| compound | space group | case | functional | result | experiment |
|---|---|---|---|---|---|
| cubic DyZrHg2 | Fm-3m | - | r2SCAN, with independent particles | film's extinction coefficient k at 193 nm 1.83; film's refractive index n at 193 nm 1.38; thickness for an optical density of 3 at 193 nm 60 nm | - |
| hexagonal KNbO2 | P6_3/mmc | - | r2SCAN with independent particles and HSE06's gap, at long wavelengths | long-wave birefringence by independent particles 0.844; long-wave refractive index by independent particles 2.71 | - |
| rhombohedral MgSi2P2Cl2 | R-3m | - | r2SCAN+rVV10 | volume 21.2 Å³/atom | - |
| tetragonal LiAl3 | I4/mmm | - | r2SCAN | shear modulus 42 GPa; Young's modulus 104 GPa | - |
| ErWB4 | Pbam | temperature: 300, mass of: B, mass: 30.0 | Boltzmann equation in r2SCAN, with B's mass set to 30 | share of the lattice thermal conductivity that is tunnelling between modes at 300 K by the Boltzmann equation in r2SCAN, with one element's mass changed 1.08 %; share of the heat-carrying phonons' scattering that is by four-phonon collisions at 300 K by the Boltzmann equation in r2SCAN, with one element's mass changed 1.5 %; free path beyond which half of the heat is carried at 300 K by the Boltzmann equation in r2SCAN, with one element's mass changed 173.5 nm; lattice thermal conductivity along a at 300 K by the Boltzmann equation in r2SCAN, with one element's mass changed 22.60 W/(m K); lattice thermal conductivity along b at 300 K by the Boltzmann equation in r2SCAN, with one element's mass changed 19.54 W/(m K); lattice thermal conductivity along c at 300 K by the Boltzmann equation in r2SCAN, with one element's mass changed 24.68 W/(m K) | - |
| sulvanite-type Cu3TaTe4 | - | carriers: holes | PBEsol, with HSE06's band energies | hole mobility from full matrix elements, along the best axis 550 cm²/(V s); weighted hole mobility, the mobility times the density-of-states mass to the power 3/2 320 cm²/(V s); momentum relaxation time of holes 140 fs; size of the Seebeck coefficient with 10¹⁸ holes per cm³, by that model 420 μV/K; acoustic phonons' share of the holes' resistance, to the nearest 5% 10 %; holes' density-of-states mass on HSE06's bands 0.70 mₑ | - |
| Sc4HfP5 | P63/mmc | - | r2SCAN | theoretical band gap 0.00 eV | - |
| orthorhombic BaTeF6 | P2_12_12_1 | - | r2SCAN | volume 14.8 Å³/atom | BaTeF6 (Fdd2): volume 16.11 Å³/atom (diffraction) |
| monoclinic BaLaThCu3Sb4 | Cc | - | r2SCAN+rVV10 | formation energy -0.82 eV/atom | - |
| hexagonal CaIn9 | P6_3mc | - | PBEsol | density 6.63 g/cm³; energy above competing phases 86 meV/atom; states at Fermi level 0.45 per eV per atom | - |
| trigonal Bi2Te | P-3m1 | - | r2SCAN+D4 | volume 35.4 Å³/atom | - |
| anatase (TiO2) | - | - | r2SCAN | net magnetic moment 0.00 μB/atom | - |